{"compound": "orthorhombic silver thiophosphate (Ag3PS4)", "space_group": "Pmn2_1, #31", "method": "r²SCAN+D4", "computed smallest direct gap [eV]": 1.633, "experimental value": "band gap = 2.43 eV (powder, diffuse reflectance)"}
{"compound": "cubic HfNb2O7", "space_group": "Pa-3, #205", "system": "pressure: 2 GPa", "method": "TPSSh", "computed smallest direct gap [eV]": 4.835}
{"compound": "Si2N2O", "space_group": "Cmc21", "system": "-0.8% biaxial strain in the (100) plane", "method": "GW (G₀W₀@PBEsol)", "computed smallest direct gap [eV]": 7.230}
{"compound": "Sr2NH", "space_group": "P-3m1", "method": "HISS+SOC", "computed smallest direct gap [eV]": 3.104}